{"compound": "geikielite (magnesium titanate)", "method": "PBE", "E_f [eV/atom]": -2.95, "experimental value": "formation enthalpy -3.26 eV/atom (298 K, Kubaschewski's thermochemical tables)"}
{"compound": "CaBi₂", "space_group": "Cmcm", "method": "PBE", "remark": "doubtful: it includes the strain energy of another functional's geometry", "E_f [eV/atom]": -0.53}
{"compound": "PdPt₃Se₄S₄", "space_group": "P1̄", "method": "TPSS", "remark": "doubtful: it includes the strain energy of another functional's geometry", "E_f [eV/atom]": -0.18}
{"compound": "Sc₄AlN₅", "space_group": "Immm", "method": "RPBE", "remark": "doubtful: it includes the strain energy of another functional's geometry", "E_f [eV/atom]": -1.75}
{"compound": "PtAuSn8", "space_group": "C222", "method": "SCAN", "remark": "doubtful: it includes the strain energy of another functional's geometry", "E_f [eV/atom]": -0.17}
{"compound": "MoSeTe", "space_group": "P3m1", "method": "PBE+D3(BJ)", "E_f [eV/atom]": -0.46}
{"compound": "BiS2", "space_group": "C2/m", "method": "LDA", "remark": "doubtful: it includes the strain energy of another functional's geometry", "E_f [eV/atom]": -0.48}
{"compound": "MoPI", "space_group": "P63mc", "method": "PET-OMat-S (machine-learned potential)", "remark": "doubtful: it includes the strain energy of another functional's geometry", "E_f [eV/atom]": 0.01}